{"compound": "NbS₈Sn₃", "space_group": "P2/m", "system": "free-standing 2D crystal, 2 layers", "method": "LDA", "calculated band gap [eV]": 0.00}
{"compound": "Ga₂Ti", "system": "film, in (001) orientation,, about 12 Å thick, with Al for the outermost Ga", "method": "PBEsol+DMFT", "calculated band gap [eV]": 0.00}
{"compound": "scheelite LuO₄V(101) surface", "system": "13.5 Å film", "experiment": "bulk LuO4V (I41/amd): band gap 3.8 eV (single crystal)", "method": "TM", "calculated band gap [eV]": 2.56}
{"compound": "RhS₈Sb₃", "space_group": "R3̄m", "method": "HSE06+D3(BJ)", "calculated band gap [eV]": 0.00}
{"compound": "Ag7Cu2", "space_group": "C2/m", "system": "(100) surface, 8.6 Å film", "method": "HSE12s", "calculated band gap [eV]": 0.00}
{"compound": "Rb2LiDyBr6", "space_group": "P4/mmm", "method": "PBEsol", "calculated band gap [eV]": 0.15}
{"compound": "beta-B₂O₃(010) surface", "space_group": "Cmc2₁", "system": "9.2 Å film", "experiment": "bulk B2O3 (amorphous): optical gap 7.2 eV", "method": "LDA", "calculated band gap [eV]": 6.26}
{"compound": "Al₂C₂Nb₃Zr", "space_group": "P3m1", "method": "TM", "calculated band gap [eV]": 0.00}
{"compound": "AlPt₂", "system": "film, in (100) orientation,, about 11 Å thick, with Au for the outermost Pt", "method": "HSE06", "calculated band gap [eV]": 0.00}
{"compound": "BaSiTe₃", "space_group": "P1̄", "method": "HSE06", "calculated band gap [eV]": 1.79}
{"compound": "Co2PtNi8", "space_group": "C2/m", "system": "(001) surface, 10.7 Å film", "method": "PBEsol", "calculated band gap [eV]": 0.00}
{"compound": "GeSiO4", "space_group": "P-421m", "method": "PBE0@PBE", "calculated band gap [eV]": 5.86}
{"compound": "BiLaO₃", "space_group": "R3̄", "method": "HSE06", "calculated band gap [eV]": 4.30}
{"compound": "BrCa₄IN₂(112̄0) surface", "space_group": "R3̄m", "system": "3.7 Å film", "method": "r2SCAN", "calculated band gap [eV]": 1.61}
{"compound": "ordered W₁.₅Mo₀.₅Cr(110) surface", "space_group": "P4/mmm", "system": "6.5 Å film", "method": "PBEsol", "calculated band gap [eV]": 0.00}
{"compound": "ClFO₆P₂Te", "space_group": "P3", "method": "DD-PBE0", "calculated band gap [eV]": 6.47}
{"compound": "CdN₆Ta₂Zn₃", "space_group": "C2", "method": "HSE06", "calculated band gap [eV]": 2.52}
{"compound": "S₆Se₄Sn₃Ti₂", "space_group": "C2/m", "system": "free-standing 2D crystal, 1 layer", "method": "TM", "calculated band gap [eV]": 0.00}
{"compound": "L12 Mg3In", "space_group": "Pm-3m", "experiment": "band gap 0 eV (AuCu3 type, a metal, no gap)", "method": "HSE06", "calculated band gap [eV]": 0.00}
{"compound": "CN₃Si₂Ti₈", "space_group": "Cm", "method": "PBEsol", "calculated band gap [eV]": 0.00}
{"compound": "BaF₆V₂(112̄0) surface", "space_group": "P3̄1m", "system": "11.0 Å film", "method": "PBEsol", "remark": "not the ground state", "calculated band gap [eV]": 0.43}
{"compound": "BaInRh₂(101̄0) surface", "space_group": "P6₃/mmc", "system": "4.0 Å film", "method": "HSE06", "calculated band gap [eV]": 0.00}
{"compound": "monoclinic Mo₂O₈Zr", "space_group": "C2/c", "method": "r2SCAN", "calculated band gap [eV]": 3.31}
{"compound": "Si(110) surface", "space_group": "P2₁/m", "system": "9.7 Å film, hydrogen-capped", "experiment": "bulk Si (diamond cubic, Fd-3m): band gap 1.12 eV (300 K, absorptance spectroscopy with Tauc analysis)", "method": "HISS", "calculated band gap [eV]": 1.96}
{"compound": "ordered GeTe₀.₅Se₀.₅", "space_group": "P4/mmm", "method": "rev-vdW-DF2", "calculated band gap [eV]": 0.00}
{"compound": "AlCoRhZn(110) surface", "space_group": "F4̄3m", "system": "4.1 Å film", "method": "HSE06", "calculated band gap [eV]": 0.00}
{"compound": "CdI2-type Te₂Ti", "experiment": "band gap 0 eV (metallic, no gap)", "method": "HSE06+D3(BJ)", "calculated band gap [eV]": 0.00}
{"compound": "TiV2Mo", "space_group": "F-43m", "method": "mBEEF", "calculated band gap [eV]": 0.00}
{"compound": "PbSeSn₄Te₄(100) surface", "space_group": "I4/mmm", "system": "4.4 Å film", "method": "HSE06", "calculated band gap [eV]": 1.52}
{"compound": "Ca6HfS8", "space_group": "Fm-3m", "method": "evGW0@r2SCAN", "calculated band gap [eV]": 4.18}
{"compound": "Ag₄Al₃", "system": "film, in (100) orientation,, about 11 Å thick ({211} on the underlying cubic axes), with Hg for the outermost Ag", "method": "HSE06", "calculated band gap [eV]": 0.00}
{"compound": "ordered Hf₀.₅Zr₀.₅Ag", "system": "film, in (110) orientation,, about 7 Å thick, with Lu for the outermost Zr", "method": "HISS", "calculated band gap [eV]": 0.00}